DFT-PBE run on orthorhombic SbBr₄ (Cmmm) (remark: doubtful: it includes the strain energy of another functional's geometry) finished: enthalpy of formation = -0.6 eV per atom
rev-vdW-DF2 run on hexagonal PbCdSSe (P6₃mc) finished: enthalpy of formation = -0.5 eV per atom
MACE-MPA-0+D3(BJ) (machine-learned potential) run on trigonal In₂GaAl₃N₆ (P31m) finished: enthalpy of formation = -0.8 eV per atom
DFT (LDA) run on monoclinic PdPtSi₂ (P2₁/m) finished: enthalpy of formation = -0.7 eV per atom
PBE+D3(BJ) run on monoclinic ordered Ta₀.₂₅Nb₀.₇₅Se₂ (P2/m) finished: enthalpy of formation = -0.8 eV per atom
DFT-PBE run on rhombohedral Mg₂AsBr (R3m) finished: enthalpy of formation = -0.8 eV per atom
rSCAN run on tetragonal VNi₂ (I4/mmm) (remark: doubtful: it includes the strain energy of another functional's geometry) finished: enthalpy of formation = -0.2 eV per atom
DFT-PBE run on Pb2BiPO6 (P4/mmm) (remark: doubtful: it includes the strain energy of another functional's geometry) finished: enthalpy of formation = -1.0 eV per atom
DFT (r2SCAN) run on tetragonal ordered Sn₀.₅Ge₀.₅S₂ (P4̄2₁m) finished: enthalpy of formation = -0.2 eV per atom
PET-MAD-S 1.6 (machine-learned potential) run on rhombohedral HfSi₄C₅ (R3m) finished: enthalpy of formation = -0.2 eV per atom
DFT (LDA) run on TiTaAl2 (C2/m) finished: enthalpy of formation = -0.3 eV per atom
DFT-PBEsol run on orthorhombic CaIrO₃ (Cmcm) finished: enthalpy of formation = -1.8 eV per atom
DFT-PBEsol run on tetragonal YGaN₂ (I4₁/amd) finished: enthalpy of formation = -0.9 eV per atom
DFT (r2SCAN) run on hexagonal CsCuCl₃ (P6₃/mmc) (remark: doubtful: it includes the strain energy of another functional's geometry) finished: enthalpy of formation = -1.4 eV per atom
DFT (r2SCAN) run on Ca2IrO4 (Cmce) finished: enthalpy of formation = -2.2 eV per atom
DFT-PBEsol run on AuCuNiSn (F-43m) finished: enthalpy of formation = 0.0 eV per atom
DFT (LDA) run on ZrMo3N4 (Cmmm) finished: enthalpy of formation = -0.9 eV per atom
DFT (LDA) run on CdSnSe2 (P4mm) (remark: doubtful: it includes the strain energy of another functional's geometry) finished: enthalpy of formation = -0.2 eV per atom
DFT-PBE run on W3CP2 (R32) finished: enthalpy of formation = -0.1 eV per atom
DFT-PBE run on Cr2SeTe (P-6m2) finished: enthalpy of formation = -0.1 eV per atom
DFT (r2SCAN) run on rhombohedral Pb₂Si₃C₃Sn₂ (R3m) (remark: doubtful: it includes the strain energy of another functional's geometry) finished: enthalpy of formation = 0.4 eV per atom
DFT (LDA) run on tetragonal Hf₃Nb₂S₁₀ (I4/mmm) (remark: doubtful: it includes the strain energy of another functional's geometry) finished: enthalpy of formation = -1.1 eV per atom
DFT-PBEsol run on monoclinic ordered Hf₀.₅Ti₀.₅O₂ (P2₁/m) finished: enthalpy of formation = -3.4 eV per atom; vs observed: HfTiO4 (orthorhombic alpha-PbO2 type, disordered, Pbcn): formation enthalpy -2034 kJ/mol (powder, 298 K, oxide-melt solution calorimetry with tabulated oxide enthalpies)
DFT-PBEsol run on monoclinic MnZnS₂ (Cm) finished: enthalpy of formation = -0.7 eV per atom